Task: estimate the PBE+D3(BJ) result for a Ga_Se (q = 0) center (site 2 of 2) in InGa3Te2Se2 [No. 156] (32-atom supercell) (remark: doubtful: the moment doesn't fit the electron count, so bands are partly filled on this k-mesh).
Answer: theoretical electronic gap between occupied and empty levels 0.000 eV

Task: estimate the PET-OMat-S (machine-learned potential) result for a (11-20) slab of In2NSb [No. 160] (7.8 Å thick).
Answer: surface energy γ 0.17 J m⁻²

Experiment gives MgZnO2 (alloy, P63mc) a band gap of 4.5 eV (film).
Q: What does HSE06@PBE give for the (11-20) surface of MgZnO2 [R3m] (9.8 Å film)?
A: The theoretical band-gap energy is 3.54 eV.

Task: estimate the PET-MAD-S 1.6 (machine-learned potential) result for ZrGe2Si3N8 [No. 6].
Answer: Debye temperature from elastic constants 404.7 K

Q: What does PBE+D3(BJ) give for a neutral S vacancy (site 4 of 4) in WSSe [Pm] (24-atom cell, from the pure elements)?
A: The formation energy E_f is 3.67 eV.

Task: estimate the PBE result for La4BiSb (lanthanum bismuth antimonide) [No. 107].
Answer: softest optical mode frequency at q = 0 (negative if unstable) 50.55 cm⁻¹

Q: What does PBEsol give for an ultrathin sheet of Ga6Se3Te2S?
A: The formation enthalpy is -0.48 eV/atom.

Q: What does PET-OMat-S+D3(BJ) (machine-learned potential) give for In2Ga2Al2Sb5As [No. 6]?
A: The formation enthalpy is -0.07 eV/atom.

Q: What does r2SCAN give for In2TeSe [P4/mmm]?
A: The softest optical mode frequency at q = 0 (negative if unstable) is -41.05 cm⁻¹.

Task: estimate the PBE result for Fe2AlO4 spinel.
Answer: magnetization M 1.29 μB/atom

Q: What does PBEsol give for a (010) slab of ordered Ge0.5Si0.5O2 [No. 65] (15.3 Å thick)?
A: The ionization potential (IP) is 7.70 eV.

Q: What does PBEsol give for a (001)-oriented slab of PtAs2 (platinum arsenide) (roughly 11 Å in thickness, outermost As sites occupied by Bi)?
A: The mean density of states in a window of roughly ±0.2 eV centred on E_F is 0.485 states/eV per atom.

Task: estimate the HSE06@PBE result for MgBrI [No. 156].
Answer: theoretical smallest valence-to-conduction band gap at the same k-point 4.181 eV

Q: What does PBE give for Li2MgSi (lithium magnesium silicide) [No. 215]?
A: The theoretical largest energy gap near the Fermi level is 0.247 eV and the theoretical electronic gap between occupied and empty levels is 0.247 eV.

Q: What does PBEsol give for Ti2Ta2NbVSi12 [No. 5]?
A: The cell volume per atom is 13.9 A^3/atom.

Q: What does PBEsol give for the (110) surface of ThSi2-type BaGe2 [I41/amd] (8.4 Å film)?
A: The E_vac − E_F is 3.18 eV.

Q: What does MACE-MPA-0 (machine-learned potential) give for GaVC2 (gallium vanadium carbide) [No. 186]?
A: The elastic constant C44 is 53.92 GPa, the ν (Hill average) is 0.337, the longitudinal acoustic velocity (polycrystalline average) is 7.094 km/s, the polycrystalline transverse sound velocity is 3.516 km/s and the Debye temperature from elastic constants is 512.1 K.

Q: What does optB88-vdW give for a (110) slab of ordered Mg0.5Cd0.5Te [No. 122] (4.6 Å thick) (remark: doubtful: it includes the strain energy of another functional's geometry)?
A: The surface energy γ is 0.37 J m⁻².

Q: What does WC give for the (110) surface of L10 NiZn [P4/mmm] (5.8 Å film)?
A: The mean density of states in a window of roughly ±0.2 eV centred on E_F is 0.458 states/eV per atom.

Task: estimate the PBEsol result for AlInO3 [R3c].
Answer: theoretical smallest valence-to-conduction band gap at the same k-point 2.429 eV

In experiments on TiOBr (Pmmn), the volume is 18.77 Å³/atom (diffraction).
Q: What does LDA give for TiOBr [Pmmn]?
A: The cell volume per atom is 16.9 A^3/atom.

Task: estimate the revPBE result for the (001) surface of NaBiO2 [C2/c] (4.8 Å film).
Answer: ionization potential (IP) 4.45 eV

Q: What does PBE give for Ga2AlPAs2 [No. 44]?
A: The theoretical smallest valence-to-conduction band gap at the same k-point is 0.959 eV.

Task: estimate the PBEsol result for intermetallic TaW2 [No. 69].
Answer: mean density of states in a window of roughly ±0.2 eV centred on E_F 0.461 states/eV per atom and mean magnitude of the group velocity on the Fermi surface 7.582 10⁵ m/s